Simulation summary

## Cd$_{2}$Be$_{5}$Te$_{7}$ (I$\bar{4}$m2)
r2SCAN+rVV10 results
cell volume per atom: 26 Å^3/atom

## BiO$_{2}$ (Pna2$_{1}$)
DFT (r2SCAN) results
cell volume per atom: 15 Å^3/atom
measured: BiO2 (P21/m): volume = 23.80 Å³/atom (298 K, diffraction)

## Li3Zn2FeO6 (C2/m)
r2SCAN+U results
cell volume per atom: 9 Å^3/atom

## MgCdSb4SiBr8 (Cm)
r2SCAN+rVV10 results
cell volume per atom: 33 Å^3/atom

## AlTcSi23O47 (P1)
DFT (r2SCAN) results
cell volume per atom: 13 Å^3/atom

## high-temperature LaBO$_{3}$
r2SCAN+rVV10 results
cell volume per atom: 13 Å^3/atom
measured: volume = 12.86 Å³/atom (diffraction)

## Ta3NbSn (P4/nmm)
DFT (r2SCAN) results
cell volume per atom: 19 Å^3/atom

## MnTi$_{3}$O$_{8}$ (P$\bar{4}$m2)
DFT (r2SCAN) results
cell volume per atom: 11 Å^3/atom

## Sc2C (R-3m)
DFT (r2SCAN) results
cell volume per atom: 18 Å^3/atom

## Au$_{2}$Al$_{3}$Bi (R$\bar{3}$m)
DFT (r2SCAN) results
cell volume per atom: 21 Å^3/atom

## KInO$_{2}$ (Pna2$_{1}$)
hybrid DFT (HSE06) results
cell volume per atom: 19 Å^3/atom

## pyrite-type OsTe$_{2}$
r2SCAN+rVV10 results
cell volume per atom: 22 Å^3/atom
measured: volume = 21.81 Å³/atom (diffraction)